Within DFT-PBE, a (111)-oriented slab of NbZn3 (~9 Å thick, outermost Zn replaced by Ag) is found to have a work function Φ of 4.48 eV.
Within MACE-MPA-0+D3(BJ) (machine-learned potential), the neutral Al_Ga defect in Sc2GaAlO6 [R3] (40-site supercell, all Δμ = 0 relative to the elemental phases) is found to have an E_form of -2.79 eV.
A (110) slab of Ti4CN3 [P4/mmm] (8.5 Å slab) was studied in DFT (LDA), where its work function Φ equals 3.44 eV.
Within DFT-PBE, BaCu2O2 [I41/amd] is found to have a formation energy from the elements of -1.37 eV/atom.
Within vdW-DF, a (111) slab of vacancy-ordered double perovskite Rb2PdCl6 (17.1 Å slab) (remark: doubtful: it includes the strain energy of another functional's geometry) is found to have a γ_surf of 0.22 J/m2.
A (010) slab of ScGaN2 [Pmmn] (9.0 Å slab) was studied in DFT-PBE, where its calculated Eg (direct) equals 1.849 eV.
ReAg2Cl6 [R-3] was studied in HSE06@PBE, where its largest atomic spin magnetic moment equals 2.139 μB.
The neutral Al_i defect in ScGaAl2O6 [R3] (40-atom supercell) was studied in DFT-PBE, where its maximum host-atom displacement equals 0.834 angstrom.
Within PET-MAD-S 1.6 (machine-learned potential), Sc3YGaN5 [Cmcm] (remark: doubtful: the cell and its end members may not have kept one structure) is found to have a ΔE_mix vs. I4/mmm Sc3Ga2N5 and I4/mmm Sc3Y2N5 of 58.34 meV/atom.
Within MACE-MPA-0 (machine-learned potential), the N_C defect in TiNbInC [P-6m2] (on 1 of 8 sublattice sites) is found to have a substitutional energy of -1.07 eV.
Within DFT-PBEsol, HfGeO4 [P21/m] is found to have a CBM effective mass of 0.49 m₀.
Within DFT-PBEsol, the P_Te defect (site 2 of 2) in Cd6SSe3Te2 [P3m1] (on 1 of 6 sublattice sites) (remark: doubtful) is found to have a substitutional energy of 1.15 eV.
Within DFT-PBEsol, a (10-10) slab of CoCuSn2 [P-3m1] (3.4 Å slab) is found to have a work function Φ of 4.52 eV.
The Mn_Co defect in B2 CoAl (on 1 of 16 sublattice sites) was studied in DFT-PBE, where its density of states within about 0.4 eV of the Fermi energy equals 0.501 states/eV per atom.
Experimentally, BaSe (cubic, Fm-3m) has an ionisation energy of 4.7 eV (298 K, photoelectric threshold). The (001) surface of rock-salt BaSe [Fm-3m] (16.4 Å film) was studied in DFT-PBEsol, where its ionization energy equals 4.27 eV.
When SiO2 (quartz, P3121) is measured, the mean surface energy is 0.78 J/m² (powder). Within MACE-MPA-0 (machine-learned potential), a (0001) slab of quartz (SiO2) [P3121] (7.3 Å slab) is found to have a γ_surf of 2.20 J/m2.
Within DFT-PBEsol, the (010) surface of TiNbGe2 [Cmmm] (9.4 Å film) is found to have a density of states within about 0.2 eV of the Fermi energy of 0.691 states/eV per atom.
Within SevenNet-l3i5+D3(BJ) (machine-learned potential), an isolated sheet of Hf2PS2Cl [Pm] (1 ML) is found to have a formation energy from the elements of -1.34 eV/atom.
Within DFT-PBE, Ga substituting for Ge (site 2 of 4) in Ge3C [P-4m2] (16.7% Ga) is found to have a density of states within about 0.4 eV of the Fermi energy of 0.141 states/eV per atom.
Within PW91, the (010) surface of MoAl2 [Cmmm] (18.2 Å film) (remark: doubtful: it includes the strain energy of another functional's geometry) is found to have a γ_surf of 1.83 J/m2.
Within DFT (LDA), Ga substituting for Si in Zn2SiO4 [I-42d] (1 in 4) is found to have a largest atomic spin magnetic moment of 0.138 μB.
Pb2SiGeO8 [Pm] was studied in MACE-MPA-0 (machine-learned potential), where its average volume per atom equals 11.7 Å³/atom.
Within DFT-r2SCAN, a (100) slab of byströmite (MgSb2O6) (9.4 Å slab) is found to have a γ_surf of 1.47 J/m2.
As measured, bulk LaCu2Si2 (ThCr2Si2 type, I4/mmm) has a band gap of 0 eV (a metal, no gap). Within DFT-PBEsol, the (100) surface of LaCu2Si2 [I4/mmm] (8.3 Å film) is found to have a calculated VBM–CBM gap of 0.00 eV.
When Nb (Im-3m) is measured, the mean surface energy is 2.1 J/m² (high temperature, near melting point). A (111) slab of Nb [Im-3m] (4.7 Å slab) was studied in DFT-PBEsol (remark: doubtful: it includes the strain energy of another functional's geometry), where its γ_surf equals 2.65 J/m2.
Within PBE0@PBE, a (100) slab of Na4ZrCO6 [C2] (9.3 Å slab) is found to have a calculated VBM–CBM gap of 5.07 eV.
Within DFT (LDA), thortveitite-type In2Ge2O7 [C2/m] (remark: doubtful) is found to have an avg. distance from Ge to its 4 NNs of 1.748 angstrom.
Within r²SCAN+D3(BJ), HfSn2S4Se2 [Cm] is found to have an average volume per atom of 23.8 Å³/atom.
Within mBJ, CsLi2AuS2 [C2/m] is found to have a hole conductivity effective mass (directional harmonic mean) of 2.401 m₀.
Within vdW-DF, an isolated sheet of 2H-VS2 [P63/mmc] (1 ML) is found to have an ionization energy of 5.94 eV.
As measured, CrCl3 (R-3) has an ordered moment of 2.86 μB (single crystal, for Cr, 5.5 K, single-crystal neutron diffraction). Within rVV10, rhombohedral CrCl3 [R-3] is found to have a largest atomic spin magnetic moment of 2.584 μB.
Within PET-MAD-S 1.6 (machine-learned potential), Mg6As2BiSb [Fmm2] is found to have a bulk modulus K of 41 GPa.